compound & space group & system & theory & remark & result & lab value \\
\hline
Ba2EuGd4O9 & R3 & - & PBE+U & - & cell volume per atom 17.7 Å³/atom & - \\
trigonal Ga$_3$NAs$_2$ & P3m1, #156 & - & PET-OMat-S (machine-learned potential) & - & arithmetic mean of the Voigt and Reuss shear moduli 35.65 GPa; Young's modulus (Voigt–Reuss–Hill average) 91.76 GPa; stiffness matrix element C11 112.8 GPa; stiffness matrix element C12 53.84 GPa; stiffness matrix element C13 38.64 GPa; stiffness matrix element C33 162.0 GPa & - \\
trigonal AlGaNAs & P3m1, #156 & - & LAK & - & E$_f$ -0.40 eV per atom & - \\
tetragonal InTlCu$_2$Se$_4$ & I$\bar{4}$, #82 & +2.4% uniaxial strain along [001] & DFT (PBE) & - & unit cell dimension a 5.856 Å; lattice parameter c 12.22 Å; crystallographic density D$_x$ 6.042 g/cc; nearest-neighbor distance averaged over all atoms 2.514 Å; shortest center-to-vertex distance in the Cu coordination polyhedron 2.449 Å; maximum first-shell bond length around copper 2.454 Å & - \\
ZnCaCl$_4$ & - & sheet & HSEsol & - & computed lowest direct bandgap 5.840 eV & - \\
Li2Ba2Cd3Sn3 & Cm & -1.5% biaxial strain in the (100) plane & PET-OMAD-S (machine-learned potential) & - & ΔE vs. the undeformed cell 1.614 meV per atom; average in-plane stress (tensile positive) -0.697 GPa & - \\
triclinic SnV$_7$O$_{12}$ & P1, #1 & - & PBE+U & - & cell volume per atom 11.1 Å³/atom & - \\
monoclinic V$_2$Cs$_4$S$_5$ & Cm, #8 & - & DFT (PBEsol) & - & largest local spin magnetic moment μ$_{spin}$ 1.421 μB & - \\
rhombohedral Sn$_2$GeSi & R3m, #160 & +2.4% biaxial strain in the (0001) plane & GFN1-xTB (tight binding) & - & ΔE vs. the undeformed cell 9.447 meV per atom; average in-plane stress (tensile positive) 2.283 GPa & - \\
rhombohedral SrAsFeReO$_6$ & R3, #146 & on the lattice of SrAsFeMnO6 & DFT (PBE) & - & nearest-neighbor distance averaged over all atoms 1.968 Å; ⟨d$_{NN}$⟩ (Re site, 3-fold coordination) 1.896 Å & - \\
4H-ZnS & - & +1.2% biaxial strain in the (0001) plane & DFT-LDA & - & cell volume per atom 19.3 Å³/atom & unstrained ZnS (4-layer polytype, P63mc): volume 19.81 Å³/atom (diffraction) \\
inverse spinel Ga$_2$MgO$_4$ & Imma, #74 & -2.4% uniaxial strain along [010] & PBE+D3(BJ) & doubtful & harmonic mean of the directional hole effective masses 1.615 m0 & - \\
Ca2In & Pnma & +1% biaxial strain in the (001) plane & PET-OMAD-S (machine-learned potential) & - & ΔE vs. the undeformed cell 1.124 meV per atom; average in-plane stress (tensile positive) 0.575 GPa & - \\
hexagonal Co$_2$Ge & - & at 4.5 GPa & r2SCAN meta-GGA & - & cell volume per atom 11.0 Å³/atom & - \\
In8SeSTe6 & Cmm2 & at 4.5 GPa & DFT (PBE) & - & maximum first-shell bond length around indium 3.504 Å; volumetric change -16.04 % & - \\
trigonal ZnHgS$_2$ & P3m1, #156 & -3.6% biaxial strain in the (0001) plane, other dimensions held & DFT (PBEsol) & without LO-TO splitting & highest phonon wavenumber at q = 0 (without LO–TO splitting) 361 1/cm & - \\
wurtzite AlAs & P63mc & - & PBE+D4 & - & compression modulus 74 GPa & AlAs (F-43m): bulk modulus 78.1 GPa \\
CsI & Fm-3m & - & LAK & - & cell volume per atom 58.3 Å³/atom & CsI (Pm-3m): volume 47.62 Å³/atom (diffraction) \\
inverse perovskite PbCa$_3$O & - & at 2 GPa & PET-OMAD-S (machine-learned potential) & without LO-TO splitting & highest phonon wavenumber at q = 0 (without LO–TO splitting) 296 1/cm & - \\
PbS & Fm-3m & on the lattice of PbSe & GW (G0W0 from PBE) & - & computed lowest direct bandgap 1.147 eV & unstrained PbS (rocksalt, Fm-3m): smallest direct gap 0.41 eV (300 K) \\
A15 AuNb$_3$ & - & - & PET-OMAD-S (machine-learned potential) & - & cell volume per atom 17.3 Å³/atom & volume 17.73 Å³/atom (diffraction) \\
tetragonal CuAgO & P4$_3$22, #95 & - & r2SCAN meta-GGA & - & cell volume per atom 15.4 Å³/atom & - \\
monoclinic WSnO$_5$ & Cc, #9 & -1% uniaxial strain along [010] & TPSS & doubtful & harmonic mean of the directional hole effective masses 8.272 m0 & - \\
Eu2OTe & R-3m & +1.6% uniaxial strain along [11-20] & DFT (PBE) & - & cell volume per atom 24.2 Å³/atom & - \\